formula  symmetry  case  functional  remark  result  experiment
HgCd₃S₃Te  Pmm2  -  PBEsol  -  formation energy from the elements -0.47 eV atom⁻¹  -
KTe(112̄0)  P6₃/mmc  13.9 Å slab  r²SCAN+rVV10  -  conduction band minimum below the vacuum level 2.95 eV  -
HfBeSi  P6₃/mmc  -  r2SCAN  -  lattice constant a 3.693 angstrom; c-axis length 7.116 angstrom; ρ 8.519 g/cc; mean distance to the closest neighbouring atom 2.347 angstrom; minimum distance between any two atoms 2.132 angstrom  -
Cu3PSe4  Pmn21  Sn substituting for Se (site 2 of 3), 1 in 16  MS-B86bl  doubtful: it includes the strain energy of another functional's geometry  energy of substitution 1.29 eV  -
hexagonal close-packed Ni  -  Au at a substitutional site (Au_{Ni}), on 1 of 36 sublattice sites  r²SCAN-L  doubtful  net μ_spin per cell 22.59 Bohr magnetons  -
PtTe₅(100)  P2/m  10.2 Å slab  vdW-DF3-opt2  doubtful: it includes the strain energy of another functional's geometry  γ_surf 0.41 J/m2  -
BiCuS₂  Fdd2  -  r2SCAN  -  volume 22.3 A^3/atom  BiCuS2 (Pnma): volume = 21.85 Å³/atom (diffraction)
BiZrHf(100)  I4mm  11.2 Å slab  HSE06  -  calculated bandgap energy 0.00 eV  -
Co₄MoNb  P3̄m1  -  PBEsol  -  single-crystal elastic constant C13 173.4 GPa; single-crystal elastic constant C33 466.6 GPa; single-crystal elastic constant C44 89.95 GPa; Poisson's ratio (Hill) 0.307; longitudinal sound velocity v_l (polycrystalline) 6.579 km s⁻¹; transverse elastic wave velocity in the polycrystal 3.471 km s⁻¹  -
Al₃Ga₃P₄As₂  Cm  neutral Ga-on-As antisite (Ga_{As}) (site 2 of 2), 36-atom supercell  r²SCAN+D3(BJ)-ATM  doubtful: the moment doesn't fit the electron count, so bands are partly filled on this k-mesh  net μ_spin per cell 1.037 Bohr magnetons; largest atomic spin magnetic moment 0.171 Bohr magnetons  -
Cd₂SeTe  Pm  neutral Cu interstitial (Cuᵢ), 24-atom supercell  r2SCAN  -  largest atomic shift in the host crystal 0.210 angstrom  -
CoTa₄Si(101)  P4/mcc  3.9 Å slab  r2SCAN  -  density of states within about 0.2 eV of the Fermi energy 0.942 states/eV per atom  -
PdK₂S₂(010)  Cmc2₁  22.9 Å slab  AM05  -  calculated smallest direct gap 0.674 eV  -
TaNbO5  C2  -  SOGGA11-X  -  calculated largest gap near E_F 6.508 eV; calculated occupied-unoccupied gap 6.508 eV  -
SnInRh₂(100)  I4/mmm  8.7 Å slab  rev-vdW-DF2  -  density of states within about 0.2 eV of the Fermi energy 0.570 states/eV per atom  -
Mn₄CaGe₆  I4̄2m  -  PBEsol  -  single-crystal elastic constant C13 84.93 GPa; single-crystal elastic constant C33 239.1 GPa; single-crystal elastic constant C44 67.16 GPa; largest atomic spin magnetic moment 1.498 Bohr magnetons; Poisson's ratio (Hill) 0.295; longitudinal sound velocity v_l (polycrystalline) 5.551 km s⁻¹  -
In₅ZnPd₆(010)  C2/m  13.7 Å slab  HSE06  doubtful: it includes the strain energy of another functional's geometry  γ_surf 0.91 J/m2  -
Al₄Cu₂Fe(0001)  R3̄m  13.2 Å slab  PBEsol+SOC  doubtful  density of states within about 0.2 eV of the Fermi energy 0.597 states/eV per atom; largest atomic spin magnetic moment 0.001 Bohr magnetons  -
ZnGeO₃ ilmenite  -  substitutional Au on the Ge site (Au_{Ge}), on 1 of 8 sublattice sites  LDA  doubtful  calculated largest gap near E_F 1.290 eV  -
V4W5  I4/mmm  (100) surface, 9.2 Å film  LDA  -  density of states within about 0.2 eV of the Fermi energy 1.265 states/eV per atom; near-E_F spin polarization 22.40 %; largest atomic spin magnetic moment 1.078 Bohr magnetons  -
BiAu₄Ba  F4̄3m  substitutional Ga on the Au site (Ga_{Au}), on 1 of 16 sublattice sites  r2SCAN  -  lattice constant a 8.224 angstrom; mean dopant-site bond length (CN = 6) 2.789 angstrom; lattice volume change on a per-atom basis 0.329 %  -
SnPd₂Ca  Pmmn  -  PBEsol  -  bulk elastic modulus 48 GPa  -
Hf2Pt2GaBi  I-42d  (110) surface, 4.5 Å film  r2SCAN  -  γ_surf 1.60 J/m2  -
delafossite CuYO₂  R3̄m  substitutional Bi on the Cu site (Bi_{Cu}), on 1 of 13 sublattice sites  LDA  -  net μ_spin per cell 2 Bohr magnetons; largest atomic spin magnetic moment 1.170 Bohr magnetons  -